DFT (PBEsol) predicts that Fe10SnSi in C2/m has a net magnetic moment μ of 1.67 μB per atom.

PBEsol+SOC gives MnRu2PtNi4 in P4/mmm a net magnetic moment μ of 0.21 μB per atom.

AM05 predicts that Sc4CoCu3 in No. 123 has a net magnetic moment μ of 0.02 μB per atom.

DFT (r2SCAN) predicts that Cu2CoGeTe4 in No. 121 (remark: not the ground state) has a net magnetic moment μ of 0.34 μB per atom.

DFT (PBEsol) gives Heusler-type trimanganese silicide (-1% uniaxial deformation along [111]) (remark: doubtful) a net magnetic moment μ of 0.27 μB per atom.

hybrid DFT (HSE06) gives Au2Ni2TeO6 in No. 12 (with the lattice vectors of Ag2Ni2TeO6) a net magnetic moment μ of 0.36 μB per atom.

DFT-LDA predicts that Ta2Mn2Cr3Ru in Pmmm (on the lattice of Mn2V2Cr3Ru) has a net magnetic moment μ of 0.21 μB per atom.

HISS gives NpO2F2 in R-3m (+3% uniaxial strain along [11-20], other dimensions held) a net magnetic moment μ of 0.20 μB per atom.

r2SCAN-L predicts that hcp cobalt metal in No. 194 has a net magnetic moment μ of 1.64 μB per atom. As measured, it has a saturation moment per atom of 1.72 μB (bulk).

DFT-LDA predicts that Fe7Pb in No. 139 has a net magnetic moment μ of 1.87 μB per atom.

DFT-LDA predicts that double perovskite Sr2MgReO6 has a net magnetic moment μ of 0.00 μB per atom.

DFT (r2SCAN) predicts that RhCo2Ni8 in No. 12 (ε_biax = -0.8% in the (010) plane) has a net magnetic moment μ of 0.94 μB per atom.

v2-sregTM gives V2TiWS8 in Pmm2 a net magnetic moment μ of 0.12 μB per atom.

DFT (r2SCAN) gives FeNi9Zn2 in No. 123 a net magnetic moment μ of 0.65 μB per atom.

DFT (PBEsol) gives MgLa2CoO6 in No. 148 a net magnetic moment μ of 0.10 μB per atom.

Hartree-Fock predicts that Mn3WO6 in No. 148 (-0.5% uniaxial deformation along [11-20]) (remark: not the ground state) has a net magnetic moment μ of 1.50 μB per atom.

DFT (r2SCAN) gives FeCo3Al2 in P4/mmm (+0.5% uniaxial strain along [001]) a net magnetic moment μ of 0.87 μB per atom.

DFT (r2SCAN) gives Fe5Cd in No. 65 (with the lattice vectors of Fe5Zn) a net magnetic moment μ of 2.09 μB per atom.

DFT (r2SCAN) predicts that Rh3Co4Ni in No. 6 has a net magnetic moment μ of 1.38 μB per atom.

optB88-vdW predicts that Mn3Ge in No. 139 has a net magnetic moment μ of 0.23 μB per atom. When Mn3Ge (I4/mmm) is measured, the saturation moment per atom is 0.23 μB (D0_22, 298 K, composition Mn3.4Ge).

DFT (r2SCAN) gives UPb in No. 141 a net magnetic moment μ of 1.52 μB per atom.

DFT (r2SCAN) predicts that Ti3RuCoCu in I4/mmm (-0.75% biaxial strain in the (001) plane) has a net magnetic moment μ of 0.09 μB per atom.

DFT (r2SCAN) predicts that manganese aluminium boride MAB phase in No. 65 (ε_biax = -1.2% in the (001) plane) has a net magnetic moment μ of 0.19 μB per atom.

DFT (PBEsol) gives Mn5B3 in No. 140 a net magnetic moment μ of 0.80 μB per atom.

DFT-LDA gives Na2MnF6 in No. 162 (in the ferromagnetic phase) a net magnetic moment μ of 0.33 μB per atom.

DFT (r2SCAN) gives CoAl5 in No. 164 (with the lattice vectors of PtAl5) a net magnetic moment μ of 0.14 μB per atom.

DFT (PBEsol) predicts that NbVF6 in No. 139 (ε_biax = +2% in the (110) plane) has a net magnetic moment μ of 0.00 μB per atom.

DFT (r2SCAN) predicts that vanadium(IV) telluride (VTe2) in No. 164 has a net magnetic moment μ of 0.42 μB per atom.

hybrid DFT (HSE06) predicts that EuCuAs in I41md has a net magnetic moment μ of 2.33 μB per atom. Experimentally, EuCuAs (hexagonal Ni2In-type, P63/mmc) has a saturation moment per atom of 2.333 μB (single crystal, in a saturating field, 2 K, vibrating sample magnetometry).

LDA+SOC gives UPd2Si2 in No. 139 a net magnetic moment μ of 0.00 μB per atom.

hybrid DFT (HSE06) gives Sc6Ru4FeCo in No. 123 (+2% uniaxial deformation along [100]) a net magnetic moment μ of 0.27 μB per atom.

r2SCAN+rVV10 predicts that MoNi3 in No. 166 has a net magnetic moment μ of 0.39 μB per atom.